At the PBE level, Na₆ZnSb₂ [C2/m] shows a volume per atom of 29 Å³/atom.

At the PBEsol level, ordered Na₀.₅Li₀.₅Cl₀.₅I₀.₅ [P4/mmm] shows a volume per atom of 25 Å³/atom.

At the LDA level, MgCdZn2O4 [Pmm2] shows a volume per atom of 12 Å³/atom.

At the SevenNet-0+D3(BJ) (machine-learned potential) level, ordered GaSe₀.₅S₀.₅ [P6̄m2] shows a volume per atom of 23 Å³/atom.

At the PET-OMat-S (machine-learned potential) level, Ga4NPAs2 [P-42m] (Imm2 order with 100% unlike pairs) shows a volume per atom of 20 Å³/atom.

According to r2SCAN+rVV10, cubic PbZrO₃ has a volume per atom of 14 Å³/atom. Measurements on PbZrO3 (Pbam) find a volume of 14.25 Å³/atom (300 K, diffraction).

According to r2SCAN+D3(BJ)-ATM, ZrSnHf₂Si₄O₁₆ [Immm] (biaxially strained by -3.6% in the (001) plane) has a volume per atom of 10 Å³/atom.

According to r2SCAN, Ag2PbGeTe4 [Ama2] (-1.6% biaxial strain in the (001) plane) has a volume per atom of 31 Å³/atom.